V$_5$Pd (P4/mmm, no. 123) by PET-OMAD-S (machine-learned potential) => formation enthalpy -0.10 eV/atom
Sc$_2$Hf$_4$AsP (Amm2, no. 38), (1+1) SL by DFT-HSE06 => electronic density of states near the Fermi level (within about 0.4 eV) 0.600 states/eV per atom
CuAl$_5$ (P4/mmm, no. 123) by DFT-PBEsol => formation enthalpy -0.06 eV/atom
AgFeCl$_3$I (P1, no. 1) by DFT-PBEsol => volume 30.0 Å3/atom
ZrSeHI, free-standing 2D crystal, parallel bilayer, Se-on-H stacking by DFT-r2SCAN (remark: doubtful) => E$_{vac}$ − E$_{CBM}$ 2.57 eV
HfZrAl3 (Cc), 2 + 2 superlattice by MACE-MPA-0 (machine-learned potential) => formation enthalpy -0.47 eV/atom
ZrSe$_2$ (R-3m, no. 166) by rev-vdW-DF2 => theoretical energy band gap 0.15 eV; vs experiment: ZrSe2 (P-3m1): band gap 1.12 eV (single crystal, optical absorption)
ordered WSi$_{0.5}$Ge$_{1.5}$ (Amm2, no. 38) by DFT-HSE06 => K$_0$ 210 GPa
MnCo$_3$Ga$_4$ (P4/mmm, no. 123) by PET-OMat-S (machine-learned potential) => polycrystalline shear modulus in the Voigt-Reuss-Hill approximation 64.99 GPa, polycrystalline Young's modulus (Hill) 170.1 GPa, elastic stiffness constant C$_{11}$ 234.9 GPa, elastic stiffness constant C$_{12}$ 92.04 GPa, elastic stiffness constant C$_{13}$ 127.9 GPa, elastic stiffness constant C$_{33}$ 170.9 GPa
YSiGe (P6/mmm, no. 191), (2+2) SL by DFT-HSE06 => formation enthalpy -0.50 eV/atom
V$_2$RuPt (Pmmm, no. 47), (2+2) SL by SCAN+rVV10 => electronic density of states near the Fermi level (within about 0.4 eV) 1.026 states/eV per atom
WCrNi (Imma, no. 74) by DFT-r2SCAN => volume 12.4 Å3/atom
NbMo2Co3 (P-6m2) by MACE-MPA-0 (machine-learned potential) => polycrystalline shear modulus in the Voigt-Reuss-Hill approximation 39.19 GPa, polycrystalline Young's modulus (Hill) 110.6 GPa, elastic stiffness constant C$_{11}$ 274.4 GPa, elastic stiffness constant C$_{12}$ 218.1 GPa, elastic stiffness constant C$_{13}$ 133.1 GPa, elastic stiffness constant C$_{33}$ 359.3 GPa
Ta6AgAu (P4/mmm), 1 + 1 superlattice by EAM (force field) => volume 18.3 Å3/atom
ZrS$_2$ (R-3m, no. 166) by rev-vdW-DF2 => electron effective mass 0.52 m₀
BaSrCu$_2$Si$_4$ (Amm2, no. 38), (1+1) SL by DFT-PBEsol => electronic density of states near the Fermi level (within about 0.4 eV) 0.389 states/eV per atom